{"formula": "NbMo", "sg": "I41/amd", "xc": "MACE-MPA-0 (machine-learned potential)", "V/N [Å³ per atom]": 16.8}
{"formula": "orthorhombic WRe7", "sg": "Pmmm", "xc": "GGA-PBEsol", "V/N [Å³ per atom]": 14.8}
{"formula": "cubic PrO2", "case": "at a pressure of 8 GPa", "observed": "PrO2 (Fm-3m) at ambient pressure: volume 13.08 Å³/atom (diffraction)", "xc": "r²SCAN", "V/N [Å³ per atom]": 12.6}
{"formula": "fcc gold", "observed": "volume 16.96 Å³/atom (diffraction)", "xc": "revPBE", "V/N [Å³ per atom]": 18.3}
{"formula": "monoclinic Al3As2Sb", "sg": "Cm", "xc": "r²SCAN", "V/N [Å³ per atom]": 24.9}
{"formula": "B27-titanium monoboride", "case": "+0.8% isotropic strain within the (001) plane", "observed": "unstrained TiB (Pnma): volume 10.67 Å³/atom (diffraction)", "xc": "PET-OMAD-S (machine-learned potential)", "V/N [Å³ per atom]": 10.5}
{"formula": "monoclinic Mo2O3S3", "sg": "C2/m", "case": "at a pressure of 2.5 GPa", "xc": "CHGNet 0.3.0 (machine-learned potential)", "V/N [Å³ per atom]": 19.3}
{"formula": "tetragonal magnesium titanium trioxide (MgTiO3)", "sg": "P4mm", "observed": "MgTiO3 (R-3): volume 10.25 Å³/atom (diffraction)", "xc": "DFT-LDA", "V/N [Å³ per atom]": 11.7}
{"formula": "tetragonal MnAu2", "sg": "I4/mmm", "case": "-3% isotropic strain within the (001) plane", "xc": "AM05", "V/N [Å³ per atom]": 15.6}
{"formula": "rock-salt germanium(II) sulfide", "sg": "Fm-3m", "observed": "GeS (Pnma): volume 20.54 Å³/atom (diffraction)", "xc": "r²SCAN", "V/N [Å³ per atom]": 19.5}
{"formula": "TaWMo2Se8", "sg": "P-6m2", "case": "-2.4% biaxial strain in the (0001) plane", "xc": "GFN1-xTB (tight binding)", "V/N [Å³ per atom]": 18.5}
{"formula": "B2 caesium iodide", "observed": "volume 47.62 Å³/atom (diffraction)", "xc": "DFT-LDA", "V/N [Å³ per atom]": 42.9}
{"formula": "delta-titanium(II) hydride", "sg": "Fm-3m", "case": "at a pressure of 3 GPa", "observed": "TiH2 (Fm-3m) at ambient pressure: volume 7.25 Å³/atom (diffraction)", "xc": "MACE-MPA-0 (machine-learned potential)", "V/N [Å³ per atom]": 7.0}
{"formula": "cubic rubidium silicofluoride (Rb2SiF6)", "sg": "Fm-3m", "case": "under uniaxial strain of +1% in the [111] direction", "xc": "WC", "V/N [Å³ per atom]": 16.8}
{"formula": "ZnAl2Se4", "sg": "I-4", "case": "-3% uniaxial strain along [001]", "observed": "unstrained ZnAl2Se4 (I-4): volume 23.58 Å³/atom (diffraction)", "xc": "GGA-PBE", "V/N [Å³ per atom]": 24.6}
{"formula": "orthorhombic Na2ZnBr4", "sg": "Pnma", "case": "-1.6% isotropic strain within the (001) plane", "observed": "unstrained Na2ZnBr4 (Pnma): volume 29.81 Å³/atom (diffraction)", "xc": "GGA-PBEsol", "V/N [Å³ per atom]": 28.8}
{"formula": "Na4SnS4", "sg": "P-421c", "case": "-1% uniaxial strain along [110]", "xc": "DFT-LDA", "V/N [Å³ per atom]": 22.2}
{"formula": "Cs5RbBr6", "sg": "P2/m", "case": "-2.4% uniaxial strain along [100]", "xc": "PW91", "V/N [Å³ per atom]": 39.9}
{"formula": "cubic La2MnTiO6", "sg": "Fm-3m", "xc": "GGA-PBEsol", "V/N [Å³ per atom]": 11.3}
{"formula": "orthorhombic PtNi5", "sg": "Cmmm", "case": "antiferromagnetic order between adjacent (100) planes", "xc": "GGA-PBE", "remark": "doubtful: the run may have ended in a false, metastable or unconverged electronic or spin state", "V/N [Å³ per atom]": 11.7}
{"formula": "hexagonal BaZrIr6Si4", "sg": "P6/mmm", "xc": "GGA-PBE", "V/N [Å³ per atom]": 16.8}
{"formula": "Mg7SeTe6", "sg": "R-3m", "case": "+2.4% biaxial strain in the (0001) plane", "xc": "GGA-PBE", "V/N [Å³ per atom]": 26.6}
{"formula": "monoclinic Hf4Zr2C3N3", "sg": "Cm", "case": "+1.2% isotropic strain within the (010) plane", "xc": "GGA-PBE", "V/N [Å³ per atom]": 12.6}
{"formula": "Fe3Si", "sg": "Fm-3m", "observed": "volume 11.34 Å³/atom (diffraction)", "xc": "GGA-PBE", "V/N [Å³ per atom]": 11.1}